formula & space group & case & functional & atomic volume [A^3/atom] & experiment \\
\hline
wurtzite zinc sulfide & - & - & PET-OMAD-S (machine-learned potential) & 19.2 & volume = 19.81 Å³/atom (diffraction) \\
Sc2GeSiO7 & Cm, monoclinic & - & r2SCAN & 12.0 & - \\
NbTa2Si6 & C222, orthorhombic & - & CHGNet 0.3.0 (machine-learned potential) & 14.7 & - \\
ZnHg2Mg3Te6 & P3m1, trigonal & - & PBE & 34.4 & - \\
4H-tin disulfide & - & under biaxial strain of -1.6% in the (0001) plane & PBE+D3 & 22.8 & - \\
AlInAs2 & Pmn2_1, orthorhombic & - & PBE+D3(BJ) & 25.8 & - \\
La2In & P63/mmc & - & r2SCAN & 32.9 & - \\
Cr2Nb2CN & P4mm, tetragonal & under biaxial strain of -1.5% in the (001) plane & PET-OMAD-S (machine-learned potential) & 10.9 & - \\
NiFe4 & Fmmm, orthorhombic & under biaxial strain of +1% in the (001) plane & PBEsol & 11.0 & - \\
Nb2Ta2C2TeS & Pmm2, orthorhombic & uniaxial strain ε = +3% along [010] & PET-MAD-S 1.6 (machine-learned potential) & 15.1 & - \\
Sn4SSeTe2 & Pmm2, orthorhombic & - & PBE & 29.9 & - \\
RbInClBr & P4mm & - & MACE-MPA-0 (machine-learned potential) & 33.0 & - \\
LaTaO4 & Cmc21 & - & SevenNet-l3i5 (machine-learned potential) & 14.1 & volume = 13.72 Å³/atom (diffraction) \\
Zr3CN2 & C2/m, monoclinic & - & r2SCAN & 12.4 & - \\
ZnHgSeTe & R3m, rhombohedral & - & PBEsol & 28.3 & - \\
WPb3S6 & Fm-3m, cubic & - & PBEsol & 24.9 & - \\